DFT results

| Formula | Symmetry | System | Theory | Remark | Computed band-gap energy [eV] | measured |
|---|---|---|---|---|---|---|
| Sr₃Fe₂MoO₉ | C2/m, #12 | - | r2SCAN+U | - | 1.53 | - |
| strontium pyroniobate | C2/m, #12 | - | HSE06 | - | 5.60 | Sr2Nb2O7 (layered perovskite, Cmc21): band gap 4.0 eV |
| CdZn3O4 | P3m1 | - | HSE06 | - | 1.71 | CdZn3O4 (alloy, P63mc): band gap 2.46 eV (film, near-band-edge luminescence) |
| BaB₂Se₆ | Cmce, #64 | - | HSE06 | - | 2.71 | - |
| YRuCu | Pnma | - | r²SCAN | - | 0.00 | - |
| La3Mg7Tl4 | Immm | - | r²SCAN | - | 0.00 | - |
| ordered Ba₀.₂₅Sr₀.₇₅O | Pm-3m, #221 | - | DD-r2SCANH with spin-orbit coupling | - | 5.03 | - |
| MgAl2GeN4 | I-42m | - | DD-r2SCANH with spin-orbit coupling | - | 5.59 | - |
| SnO(SO4) | C2/c | - | HSE06 | - | 5.03 | - |
| Nd₂HgO₄ | C2/m, #12 | - | HSE06 | 4f levels left out | 3.76 | - |
| CsGaSe₃ | P2₁/c, #14 | - | HSE06 | - | 2.73 | band gap 2.17 eV (monoclinic, one-dimensional chains with diselenide units, powder, UV/vis diffuse reflectance) |
| Y₄Ti₃SnO₁₄ | R-3m, #166 | - | DD-r2SCANH with spin-orbit coupling | - | 5.38 | - |
| ScNi₃B₂ | Imma, #74 | - | r²SCAN | - | 0.00 | - |
| CsZnP | P6₃/mmc, #194 | - | HSE06 | - | 1.10 | - |
| barium cerate | Pnma, #62 | - | HSE06 | - | 4.13 | band gap 3.2 eV (perovskite) |
| AgHg2BSe4 | I-4 | - | r2SCANh | - | 0.62 | - |
| LaY3Sc4O12 | Pm | - | HSE06 | - | 6.19 | - |
| BaLaCuTe₃ | Pnma, #62 | - | HSEsol | - | 1.28 | - |
| SrLaTa₂O₃N₃ | P1, #1 | - | HSE06 | - | 2.10 | - |
| AgMg₂AlTe₄ | I-42m, #121 | - | r2SCANh | - | 2.85 | - |
| Na2BeSiO4 | P21/c | - | HSE06 | - | 6.53 | - |
| Ra₃Mo₂O₉ | R-3c, #167 | - | HSE06 | - | 4.21 | - |
| Dy₂(CN₂)₃ | C2/m, #12 | start: r²SCAN | GW (G0W0 from r2SCAN) | 4f levels left out | 4.39 | - |
| AgGa₃As₂Se₂ | P-4m2, #115 | - | HSE06 | - | 1.00 | - |
| Zn3BeS4 | R3m | - | HSE06 | - | 3.88 | - |
| KMgAs | P4/nmm, #129 | - | r²SCAN | - | 1.79 | - |
| AgCuCdSiSe₄ | I-4, #82 | - | r²SCAN | - | 0.66 | - |
| potassium nitrite | P2₁/c, #14 | - | DD-r2SCANH | - | 8.00 | - |
| CuAu-I Ga₀.₅Al₀.₅As | - | - | HSE06 | - | 1.84 | - |
| La₂NiZrO₆ | P2₁/c, #14 | - | r2SCAN+U | - | 4.17 | - |
| CsAgZrTe₃ | Cmcm, #63 | - | r2SCAN+rVV10 | - | 0.00 | - |
| CuAsO₄ | C2/c, #15 | - | DD-r2SCANH with spin-orbit coupling | - | 3.21 | - |